Computed values

monoclinic Zn$_5$SeTe$_4$ [Cm, no. 8] was studied in r2SCAN, where its calculated minimum direct band gap equals 1.640 eV.

Within HSE06+D3(BJ), triclinic C$_{14}$H$_{16}$Cl$_2$N$_2$O$_6$ [P-1, no. 2] is found to have a calculated minimum direct band gap of 2.488 eV.

alpha-quartz silica (shear strain of +1.2% between the [11-20] and [0001] directions) was studied in DD-RSH-CAM, where its calculated minimum direct band gap equals 11.10 eV and its median ħω of optical transitions equals 18.96 eV. In the lab, unstrained SiO2 (P42/mnm) shows an optical gap of 8.75 eV (single crystal, 290 K, optical absorption threshold).

Within rev-vdW-DF2, monoclinic Bi$_3$SbSeTe$_5$ [Pm, no. 6] (remark: doubtful: the gap is so narrow that the bands may be crossed or inverted) is found to have a calculated minimum direct band gap of 0.104 eV.

Within MGGAC, orthorhombic tungsten trioxide (WO$_3$) [Pbcn, no. 60] is found to have a calculated minimum direct band gap of 2.053 eV. As measured, WO3 (P21/c) has a smallest direct gap of 3.5 eV (direct optical gap, photoelectrochemical).

Within HSE06, tetragonal potassium magnesium fluoride K$_3$Mg$_2$F$_7$ [I4/mmm, no. 139] ((001) in-plane biaxial strain of -1%) is found to have a calculated minimum direct band gap of 9.331 eV.

Within r2SCAN, rhombohedral K$_5$H$_4$F [R-3m, no. 166] is found to have a calculated minimum direct band gap of 4.122 eV.

cubic SiC$_2$N$_4$ [Pn-3m, no. 224] ((001) in-plane biaxial strain of +2%) was studied in r2SCAN, where its calculated minimum direct band gap equals 4.794 eV.

Within SG4, trigonal AgGaP$_2$Se$_6$ [P-31c, no. 163] ((0001) in-plane biaxial strain of -1%) is found to have a calculated minimum direct band gap of 0.697 eV. Experimentally, unstrained AgGaP2Se6 (α, orthorhombic, Pbca) has a band gap of 2.6 eV.

Within HSE06, In2Ga3AlAs6 [C222] (-1.5% biaxial strain in the (001) plane) is found to have a calculated minimum direct band gap of 1.182 eV, an E$_{strain}$ of 3.987 meV atom⁻¹ and a mean in-plane stress σ$_∥$ (positive = tensile) of -1.261 GPa.

trigonal PbHg$_2$SeTe$_2$ [P3m1, no. 156] was studied in HSE06, where its calculated minimum direct band gap equals 0.698 eV.

trigonal thallium nitrite (TlNO$_2$) [P3$_1$21, no. 152] ((0001) in-plane biaxial strain of -2.4%) was studied in RS-DDH, where its calculated minimum direct band gap equals 3.686 eV.

Within HSE06, NaLiTlPO4 [I-4] is found to have a calculated minimum direct band gap of 4.813 eV.

Within HSE12s, monoclinic PdB$_2$F$_8$ [C2/m, no. 12] (remark: doubtful: a missing or small moment may come from starting with too little spin, or none) is found to have a calculated minimum direct band gap of 3.344 eV.

Within HSE06+D3, triclinic C$_6$H$_{12}$N$_2$PdS$_4$ [P-1, no. 2] ((100) in-plane biaxial strain of -2%) is found to have a calculated minimum direct band gap of 3.533 eV, an E$_{strain}$ of 0.431 meV atom⁻¹ and a mean in-plane stress σ$_∥$ (positive = tensile) of -0.225 GPa.

InGa2Al4P7 [Imm2] was studied in HSE06, where its calculated minimum direct band gap equals 2.171 eV.

hexagonal hafnium disulfide (HfS$_2$) [P-6m2, no. 187] was studied in rev-vdW-DF2, where its calculated minimum direct band gap equals 0.854 eV.

orthorhombic potassium barium bismuth oxide KBa$_2$BiO$_5$ [Immm, no. 71] ((010) in-plane biaxial strain of -1.5%) was studied in LAK, where its calculated minimum direct band gap equals 2.070 eV.

Within HSE06, monoclinic Sr$_2$Bi$_2$O$_2$Se$_3$ [C2/m, no. 12] is found to have a calculated minimum direct band gap of 1.803 eV.

Within DD-r2SCANH, triclinic CH$_7$Al$_3$O [P-1, no. 2] is found to have a calculated minimum direct band gap of 4.210 eV.

MgHg3S4 [R3m] (+0.8% biaxial strain in the (0001) plane) was studied in M06-SX, where its calculated minimum direct band gap equals 1.079 eV.

Within rVV10, triclinic C$_3$H$_3$N$_7$S$_3$ [P-1, no. 2] is found to have a calculated minimum direct band gap of 0.738 eV.

TiGeSi2O8 [Pm] was studied in evGW0@PBEsol, where its calculated minimum direct band gap equals 4.075 eV.

orthorhombic zinc silicon phosphide (ZnSiP$_2$) [Aem2, no. 39] was studied in HSE06, where its calculated minimum direct band gap equals 0.950 eV. In experiments on ZnSiP2 (I-42d), the smallest direct gap is 2.96 eV (298 K).

rhombohedral HgPb$_3$Se$_2$Te$_2$ [R3m, no. 160] was studied in HSE06, where its calculated minimum direct band gap equals 1.319 eV.

C10H8N2S [P-1] was studied in HSE06+D3(BJ), where its calculated minimum direct band gap equals 4.250 eV and its reciprocal of the direction-averaged inverse hole effective mass equals 3.216 m₀.

orthorhombic Hg$_3$CdS$_2$Se$_2$ [Cmm2, no. 35] (constrained to the Hg$_3$ZnS$_2$Se$_2$ lattice) was studied in B1WC (remark: doubtful: the gap is so narrow that the bands may be crossed or inverted), where its calculated minimum direct band gap equals 0.144 eV.

Within DSH, hexagonal calcium nitride (Ca$_3$N$_2$) [P6$_3$/mmc, no. 194] is found to have a calculated minimum direct band gap of 2.667 eV and a median ħω of optical transitions of 5.816 eV. Experimentally, Ca3N2 (α, anti-bixbyite, Ia-3) has a band gap of 1.55 eV.

Within DD-r2SCANH, orthorhombic AgH$_2$OCl [Pmma, no. 51] ((001) in-plane biaxial strain of +2%) is found to have a calculated minimum direct band gap of 4.346 eV and a median ħω of optical transitions of 11.91 eV.

monoclinic ZnScAlSe$_2$Te$_2$ [C2, no. 5] was studied in GW (G0W0@HSE06), where its calculated minimum direct band gap equals 2.575 eV.

VOBr3 [Aem2] was studied in vdW-DF3-opt1, where its calculated minimum direct band gap equals 1.981 eV.

Within HSE06, monoclinic Ge$_3$Si$_7$ [Cm, no. 8] (constrained to the Sn$_3$Si$_7$ lattice) is found to have a calculated minimum direct band gap of 1.574 eV.